Within rev-vdW-DF2, MoWTe₄ (#164) is found to have a calculated density of 8.527 g/cm3, a mean NN distance of 2.741 Å, an a-axis lattice constant of 3.549 Å, a lattice constant c of 28.21 Å and an average nearest-neighbor distance at the 3-coordinate Te site of 2.741 Å.
Y₂Al₃BN₆ (#8) was studied in PET-MAD-S 1.6 (machine-learned potential) (remark: without LO-TO splitting), where its highest optical phonon frequency at Γ equals 1239 cm⁻¹.
PtCu₂ (#164) ((0001) in-plane biaxial strain of +0.5%) was studied in EAM (force field), where its volume per atom equals 12.5 A^3/atom.
Within r²SCAN, HfNbC₂ (#123) (remark: without LO-TO splitting) is found to have a highest optical phonon frequency at Γ of 623 cm⁻¹.
Within PET-MAD-S 1.6 (machine-learned potential), Cs2PdAgF6 (Fm-3m) (remark: without LO-TO splitting) is found to have a highest optical phonon frequency at Γ of 424 cm⁻¹.
Ti₂NbMoO₈ (#6) was studied in GGA-PBE, where its calculated density equals 5.088 g/cm3, its mean NN distance equals 1.983 Å, its a-axis lattice constant equals 4.772 Å, its lattice parameter b equals 2.953 Å, its lattice constant c equals 9.556 Å and its β angle of the conventional unit cell equals 90.17 deg.
Within PBE+U, LiYMnO₄ (#62) is found to have a maximum atom-resolved spin moment of 2.940 μB.
LiInMn4O10 (Pm) was studied in PBE+U, where its maximum atom-resolved spin moment equals 3.820 μB.
high quartz (SiO₂) was studied in GGA-PBEsol (remark: doubtful: it includes the strain energy of another functional's geometry), where its formation enthalpy equals -2.86 eV per atom. As measured, SiO2 (phase not stated) has a formation enthalpy of -911 kJ/mol.
Within r²SCAN, MnZnSnO₄ (#62) is found to have a maximum atom-resolved spin moment of 4.520 μB.
Within CHGNet 0.3.0 (machine-learned potential), InGaO₃ (#155) ((10-10) in-plane biaxial strain of -2.25%) is found to have a volume per atom of 11.4 A^3/atom. Experiment gives unstrained InGaO3 (P63/mmc) a volume of 11.42 Å³/atom (diffraction).
WMo₃S₈ (#187) (uniaxial ε_[11-20] = +1.5%, ε_⊥ = 0) was studied in PBE+D3(BJ), where its mean NN distance equals 2.400 Å, its minimum first-shell distance around Mo equals 2.398 Å and its longest Mo–neighbour distance in the first coordination sphere equals 2.408 Å.
Within GGA-PBEsol, WMoAl₁₀ (#149) is found to have a DOS within ~0.4 eV of E_F of 0.190 states/eV per atom.
PdAl₂ (#225) was studied in GGA-PBE, where its DOS within ~0.2 eV of E_F equals 0.390 states/eV per atom, its mean Fermi velocity ⟨v_F⟩ equals 10.57 10⁵ m/s, its isotropic shear modulus μ (Hill approximation) equals 33.19 GPa, its isotropic Young's modulus in the Voigt–Reuss–Hill (VRH) scheme equals 90.47 GPa, its elastic tensor component C11 equals 146.6 GPa and its elastic tensor component C12 equals 91.50 GPa.
InPS₄ (#82) was studied in PET-OMAD-S+D3(BJ) (machine-learned potential) (remark: without LO-TO splitting), where its highest optical phonon frequency at Γ equals 546 cm⁻¹.
Within GGA-PBE, Pb₂ZrTiO₆ (#99) (uniaxial strain ∥ [110]: -2%) is found to have an electron band mass of 0.94 m0.